First-principles data

| crystal | symmetry | case | measured | method | remark | result |
|---|---|---|---|---|---|---|
| La3CuSiS7 | P6_3 | - | - | PBEsol | - | V/N 21.7 Å³ per atom |
| Sc2CrAu9 | P4/mmm | - | - | r²SCAN | - | theoretical bandgap 0.00 eV |
| TiTaFeCo | F-43m | - | - | mBEEF | - | V/N 13.6 Å³ per atom |
| Ce2Ru2Al2C | C2/m | -1.5% uniaxial strain along [100] | - | r2SCAN+SOC | - | average DOS within approximately ±0.2 eV of the Fermi level 1.354 states/eV per atom; largest single-site spin moment (m_max) 0.674 Bohr magnetons; highest atom-resolved orbital moment mL in absolute value 0.245 Bohr magnetons |
| C7H9NO6S | P-1 | - | - | HSE06+D3(BJ) | - | theoretical minimum direct band gap 4.438 eV |
| TiRh | P4/mmm | +2% biaxial strain in the (001) plane | - | r2SCAN+rVV10 | - | average DOS within approximately ±0.2 eV of the Fermi level 1.250 states/eV per atom; average Fermi velocity 3.554 10⁵ m/s; ⟨σ∥⟩ (tension positive) 2.790 GPa |
| Magnéli phase V9O17 | - | (001)-plane biaxial strain: -0.75% | - | PBEsol | - | total magnetic moment per atom 0.42 μB per atom |
| La2Zr2O7 | C2/m | (001)-plane biaxial strain: -1.5% | - | PBEsol | - | energy difference ΔE with respect to the unstrained lattice 4.196 meV per atom; ⟨σ∥⟩ (tension positive) -2.408 GPa |
| Ba2SnAl | R3m | - | - | TM | doubtful | average DOS within approximately ±0.2 eV of the Fermi level 0.806 states/eV per atom; average Fermi velocity 3.132 10⁵ m/s |
| Sc2PdAg | Fm-3m | - | - | HSEsol | - | V/N 18.5 Å³ per atom |
| C2CuN2Se2 | P2_1/c | at the lattice parameters of C2HgN2Se2 | - | rVV10 | - | total magnetic moment per atom 0.08 μB per atom |
| RbCo3O6 | C2/m | +2% biaxial strain in the (010) plane | - | BEEF-vdW | - | total magnetic moment per atom 0.20 μB per atom |
| SrO2 | I4/mmm | uniaxially strained by +2% along [100] | - | r²SCAN | - | energy difference ΔE with respect to the unstrained lattice 2.525 meV per atom; uniaxial tensile stress (negative in compression) 2.877 GPa |
| Nb5WSi4 | P4/mmm | - | - | r²SCAN | - | V/N 15.8 Å³ per atom |
| HgSnBi2 | I-42d | - | - | PBEsol | - | V/N 37.8 Å³ per atom |
| YInN2 | C2/m | - | - | r²SCAN | - | CBM effective mass 0.19 m_0 |
| Y2Cu2S | P-6m2 | - | - | PBEsol | - | average DOS within approximately ±0.2 eV of the Fermi level 0.597 states/eV per atom |
| MgB2GeN4 | I-42m | - | - | SG4 | - | lowest ω_opt(Γ) (< 0 if imaginary) 312.3 1/cm; average ε∞ 5.414; long-wavelength index of refraction (isotropic average) 2.327; Δn (ne − no) 0.098 |
| CuTa2O6 | Cmmm | - | - | HSE06 | - | largest single-site spin moment (m_max) 0.771 Bohr magnetons |
| Fe2In3 | P-3m1 | (0001)-plane biaxial strain: +2% | - | PBEsol+DMFT | - | largest local d moment surviving at long times in the paramagnet 1.862 Bohr magnetons; largest instantaneous d-shell moment m_inst 2.323 Bohr magnetons; mass enhancement m*/m 5.018 |
| ordered Ga0.2In0.8As0.2Sb0.8 | R3m | - | - | PBEsol | - | enthalpy of formation -0.06 eV per atom |
| PtCo2Cu2Al5 | C2/m | - | - | LDA | - | average DOS within approximately ±0.2 eV of the Fermi level 0.383 states/eV per atom |
| CrCoF6 | R-3 | - | - | SevenNet-0 (machine-learned potential) | - | elastic stiffness c44 30.10 GPa; ν (Hill average) 0.026; polycrystalline longitudinal sound velocity 3.909 km/s; aggregate shear-wave velocity VS 2.726 km/s; elastic Debye temperature θD 369.2 K |
| ScAl2CNO | R-3m | - | - | PBEsol | - | enthalpy of formation -1.68 eV per atom |
| Pb2CPNIBr | Pm | - | - | r²SCAN | - | mean first-shell distance ⟨R⟩ for the Pb site 3.230 Å |
| Mg5Ag6Al | Immm | - | - | MS0 | - | theoretical bandgap 0.00 eV |
| CoNi | R-3m | - | CoNi (alloy, Fm-3m): ordered moment = 1.8 μB (for Co, neutron diffuse scattering) | MS1 | - | average DOS within approximately ±0.2 eV of the Fermi level 0.988 states/eV per atom; average Fermi velocity 3.876 10⁵ m/s; near-EF spin polarization -71.04 %; largest single-site spin moment (m_max) 1.841 Bohr magnetons; E − E(P4/mmm) 67.95 meV per atom |
| Fr4CdP2 | R-3m | - | - | r²SCAN | - | bulk elastic modulus 13 GPa |
| Mn3Al5 | Cmmm | (001)-plane biaxial strain: -1.5% | - | PBEsol | - | average DOS within approximately ±0.4 eV of the Fermi level 0.555 states/eV per atom; largest single-site spin moment (m_max) 2.225 Bohr magnetons; energy difference ΔE with respect to the unstrained lattice 4.121 meV per atom; ⟨σ∥⟩ (tension positive) -3.218 GPa |
| Ga2Al4As5P | P3m1 | - | - | GFN1-xTB (tight binding) | - | G_VRH 30.38 GPa; VRH Young's modulus 78.80 GPa; elastic stiffness c11 109.1 GPa; elastic stiffness c12 48.68 GPa; elastic stiffness c13 33.85 GPa; elastic stiffness c33 130.9 GPa |
| PbZnS2 | P4/mmm | at the lattice parameters of PbZnSe2 | - | N12-SX | - | theoretical bandgap 0.00 eV |
| Ba2SrAl2SnSe9 | P-3m1 | - | - | PBEsol | - | enthalpy of formation -0.98 eV per atom |